First-principles data

formula  symmetry  system  theory  remark  result  measured
Al5NbTi6  P2/m  at a pressure of 16 GPa  WC  -  calculated band gap 0.00 eV  -
Ga2Ge3Te6  R-3m  -  r2SCAN+rVV10  -  formation energy -0.11 eV/atom  -
BeTe  F-43m  +1.2% uniaxial strain along [110]  PBEsol  -  mean electron effective mass 0.34 m_e  -
Br5Cs2OTa  I4mm  at a pressure of 3 GPa  PBEsol  -  calculated band gap 1.55 eV  -
Ba4O8SnW  P4/mmm  -  MACE-MPA-0 (machine-learned potential)  -  volume 16.9 Å³/atom  -
tetragonal P2Zn3  -  -3% biaxial strain in (001), no Poisson relaxation  revPBE0  -  calculated band gap 1.77 eV  unstrained P2Zn3 (tetragonal, P42/nmc): band gap = 1.5 eV (direct)
CdMnNi2  I4/mmm  -  r2SCAN  -  formation energy -0.04 eV/atom  -
TiMo3  R-3m  -1.5% biaxial strain in the (11-20) plane  PBEsol  -  calculated band gap 0.00 eV  -
HfS4Sn3Te4  C2  -  PBEsol  -  density of states within about 0.4 eV of the Fermi level 0.363 states/eV per atom  -
Co4GaN2Zn  P-6m2  -  RPA@r2SCAN  -  formation energy 0.12 eV/atom  -
GaIn5N3Sb3  Pmm2  -  SevenNet-l3i5 (machine-learned potential)  doubtful: it relaxed to a cell whose proportions differ from the given one's by over 8%  lowest optical phonon at the zone centre (negative if imaginary) 17.50 cm⁻¹  -
C6H12  P21/c  -  DD-RSH-CAM  -  calculated band gap 10.66 eV  -
CGe2Ni2Y2  C2/m  at a pressure of 8 GPa  PBEsol  -  density of states within about 0.2 eV of the Fermi level 0.713 states/eV per atom  -
B2 PtTi  -  -  SevenNet-l3i5 (machine-learned potential)  -  volume 16.1 Å³/atom  volume = 16.26 Å³/atom (diffraction)
H6LaRh  R-3m  -  optB86b-vdW  -  formation energy -0.47 eV/atom  -
CaMg  Pnma  -  r2SCAN  -  density 1.712 g/cm³; mean distance to the nearest neighbour 3.356 Å; lattice constant a 6.222 Å; lattice constant b 5.693 Å; lattice constant c 7.053 Å; mean distance from the Mg site to its 2 nearest neighbours 3.410 Å  -
ordered RbO2I0.25Cl0.75  Imm2  -2% axial strain in the [010] direction  r2SCAN  -  hole mass (harmonic mean over directions) 1.717 m_e; energy relative to the unstrained cell 0.838 meV/atom; uniaxial stress, positive in tension -0.539 GPa  -
CaSeTeZn  R3m  -  vdW-DF3-opt1  -  volume 30.8 Å³/atom  -
Cu3Hg4Pt  Pmmm  -  r2SCAN+SOC  doubtful: it includes the strain energy of another functional's geometry  formation energy 0.09 eV/atom  -
PtCu5Co4  P3m1  -  r2SCAN  -  calculated band gap 0.00 eV  -
ordered Hf0.6Ti0.4SSe  Cm  -  rev-vdW-DF2  -  density of states within about 0.4 eV of the Fermi level 0.234 states/eV per atom  -
Co3Mn2Si  P63/mmc  -  r2SCAN  -  elastic constant C13 81.64 GPa; elastic constant C33 309.3 GPa; elastic constant C44 62.80 GPa; largest spin moment on one atom 3.774 μB; Poisson's ratio (Hill average) 0.281; longitudinal speed of sound in a polycrystal 6.184 km/s  -
CoCuRhW  F-43m  -  LDA  -  volume 12.4 Å³/atom  -
In4Pt  Im-3m  -  optB88-vdW  -  volume 27.0 Å³/atom  -
Ba2MgSb2  P-3m1  -  PBEsol  -  volume 37.7 Å³/atom  -
C14H10N4S4  C2/m  -  HSE06+D3(BJ)  -  calculated band gap 0.00 eV  -
Mo3Nb5  P4/mmm  at a pressure of 10 GPa  r2SCAN  -  change in volume -4.270 %  -
pyrochlore Lu2O7Pt2  -  -3.6% biaxial strain in (111), no Poisson relaxation  mBJ  -  mean electron effective mass 1.28 m_e  -
IrMgSc2  P4/mmm  -  HSE06  -  density of states within about 0.2 eV of the Fermi level 0.316 states/eV per atom; mean Fermi velocity 7.468 10⁵ m/s  -
L10 NiPt  P4/mmm  shear strain of +4.5% between the [001] and [100] directions  r2SCAN+rVV10  -  net magnetic moment 0.63 μB/atom  unstrained Ni0.5Pt0.5 (alloy, Fm-3m): saturation moment per atom = 0.22 μB (average moment per atom)
Au2BiK4P  Amm2  -1% axial strain in the [100] direction  HSE06  -  longest distance from K to its first shell of neighbours 4.212 Å; mean transverse strain 0.264 %  -
Co3N  P6322  AFM, alternating (0001) planes  PBEsol  -  volume 9.2 Å³/atom  -